Calculated properties

Within GGA-PBEsol, TlAgTe2 (I-4m2) is found to have a formation energy of 0.0 eV/atom. In the lab, it shows a formation enthalpy of -71.51 kJ/mol, or -0.1853 eV/atom (298 K, EMF).
Within GGA-PBEsol, rock-salt AgF (Fm-3m) (remark: the same as without the splitting, since it is a metal in PBEsol) is found to have a highest phonon at Γ with LO-TO splitting of 189 cm⁻¹. In experiments on it, the zone-centre LO phonon is 9.6 THz (NaCl structure).
kalininite (zinc thiochromite) was studied in vdW-DF2, where its formation energy equals -0.9 eV/atom.
sillenite-type bismuth silicon oxide (on the r2SCAN structure) was studied in G0W0 and the Bethe-Salpeter equation, for the lowest exciton, which may be dark or indirect (remark: estimated for the indirect exciton, with the direct one at 3.84 eV), where its theoretical optical gap equals 3.53 eV. In the lab, it shows a band gap of 3.25 eV (sillenite, single crystal).
Th3Si2 (P4/mbm) was studied in GGA-PBEsol, where its formation energy equals -0.7 eV/atom. As measured, it has a formation enthalpy of -279.6 kJ/mol (298 K).
rhombohedral bismuth telluride was studied in HSE06+D3, where its static dielectric constant equals 87. In experiments on Bi2Te3 (R-3m), the static permittivity is 75 (along c).
KInSe2 (C2/c, no. 15) was studied in PBE0, where its theoretical band gap equals 3.2 eV. Experimentally, KInSe2 (C2/c) has a band gap of 2.71 eV (film, UV/visible spectroscopy).
Within HSE, rock-salt cesium fluoride (Fm-3m, no. 225) is found to have a lattice constant a of 6.073 Å. Experiment gives it a = 6.01 Å (cF8).
bismuth tungstate (Pca2_1, no. 29) was studied in r2SCAN0, where its formation energy equals -1.7 eV/atom. Experimentally, it has a formation enthalpy of -1441 kJ/mol (oxide-melt solution calorimetry).
Na3WO4Cl (P4/nmm, no. 129) was studied in rVV10, where its volume equals 17 Å³/atom. Experimentally, it has a volume of 16.83 Å³/atom (293 K, diffraction).
M'-yttrium tantalate (P2/c, no. 13) was studied in r²SCAN, where its lattice constant a equals 5.118 Å, its lattice constant b equals 5.467 Å, its lattice constant c equals 5.306 Å and its cell angle β equals 96.56 degrees. When it is measured, a = 5.295, b = 5.46, c = 5.108 Å (M' monoclinic, 300 K, P2/a setting, powder XRD, on the paper's own axes).
cubic barium stannate (on the r2SCAN structure) was studied in LC-ωPBE, where its theoretical band gap equals 8.0 eV. Experiment gives BaSnO3 (Pm-3m) a band gap of 3.0 eV (perovskite, approximate).
L10 FePt (P4/mmm) was studied in r2SCAN+D4, where its net magnetic moment equals 1.8 μB/atom. Experimentally, FePt (P4/mmm) has a net moment of 1.7 μB/atom.
Within r2SCAN+rVV10, wurtzite cadmium sulfide (remark: the highest polar mode's) is found to have a TO phonon at Γ of 238 cm⁻¹. When it is measured, the zone-centre TO phonon is 29 meV (wurtzite, 298 K).
monoclinic lithium zirconate was studied in PBE+D3, where its lattice constant a equals 5.296 Å, its lattice constant b equals 9.025 Å, its lattice constant c equals 5.350 Å and its cell angle β equals 111.18 degrees. As measured, it has a = 5.427, b = 9.031, c = 5.423 Å (powder X-ray diffraction, on the paper's own axes).
normal spinel magnesium aluminate was studied in revPBE (remark: of the electrons alone, at long wavelengths), where its refractive index equals 1.76 and its birefringence equals 0.000. In experiments on it, the refractive index is 1.719 (spinel, ceramic, at 546 nm).
ferberite (iron tungstate) was studied in revTPSS, where its spin moment of Fe equals 3.28 μB. In experiments on it, the ordered moment is 4.75 μB (for Fe, at 30 K, by neutron diffraction, on a powder).
cesium iodate (R3m, no. 160) was studied in BEEF-vdW, where its theoretical least direct gap equals 3.48 eV. In experiments on CsIO3 (R3m), the band gap is 4.2 eV (powder).
Within revPBE+D3, zinc-blende GaAs (F-43m) is found to have an elastic constant C33 of 109 GPa, an elastic constant C44 of 56.2 GPa and an elastic constant C66 of 56.2 GPa. Experimentally, it has a C44 of 59.44 GPa (single crystal, 300 K).
CsNO3 (P31) was studied in AM05, where its theoretical band gap equals 3.4 eV.
L12-ordered CoPt3 was studied in optB86b-vdW, where its spin moment of Co equals 1.98 μB and its spin moment of Pt equals 0.32 μB. In experiments on CoPt3 (Pm-3m), the ordered moment is 1.64 μB (L1_2 ordered, for Co, bulk, chemically ordered, polarized neutron scattering) and the ordered moment is 0.26 μB (for Pt, polarized neutron diffraction).
Mo3Sb7 (Im-3m) was studied in vdW-DF-cx, where its net magnetic moment equals 0.0 μB/atom.
Within PBE0, Ag2MoO4 (Fd-3m) is found to have a theoretical least direct gap of 4.39 eV. In the lab, it shows an optical gap of 3.38 eV (the highest of five samples, the lowest being 3.30 eV, at an unstated temperature, by diffuse reflectance, on a powder).
Pt2Al3 (P-3m1, no. 164) was studied in vdW-DF3-opt2, where its volume equals 16 Å³/atom.
Within BLYP, forsterite (magnesium orthosilicate) is found to have a volume of 11 Å³/atom. When Mg2SiO4 (Pnma) is measured, the volume is 10.37 Å³/atom (295 K, diffraction).
B1 lead sulfide was studied in MS2, where its longitudinal speed of sound equals 3.67 km/s, its transverse speed of sound equals 2.05 km/s and its Debye temperature equals 221 K. In the lab, it shows a longitudinal speed of sound of 4080 m/s (cubic, 298 K), a transverse speed of sound of 1910 m/s (NaCl type) and a Debye temperature of 227 K (200 K, calorimetric).
Within vdW-DF-cx, barium manganese fluoride (Cmc2_1, no. 36) (remark: in its own antiferromagnetic order) is found to have a net magnetic moment of 0.0 μB/atom.
Within r2SCAN0, β-manganese sulfide (F-43m, no. 216) (remark: without LO-TO splitting) is found to have a highest zone-center phonon frequency of 283 cm-1. Measurements on MnS (rock salt, Fm-3m) find a highest zone-centre phonon of 185 cm⁻¹ (infrared reflectance).
Within r2SCAN+D4, europium(III) tungstate (C2/c, no. 15) is found to have a lattice constant a of 7.646 Å, a lattice constant b of 11.353 Å, a lattice constant c of 11.460 Å and a cell angle β of 109.31 degrees.
Within RPBE, chromium(III) oxychloride (Pmmn, no. 59) (remark: it relaxed far from the starting structure) is found to have a theoretical band gap of 0.7 eV. As measured, it has a band gap of 2.8 eV.
Within r2SCAN+D3, ScAu2 (I4/mmm, no. 139) is found to have a volume of 18 Å³/atom.
inverse spinel cobalt gallate (Imma, no. 74) was studied in r2SCAN+rVV10, where its spin moment of Co equals 2.52 μB.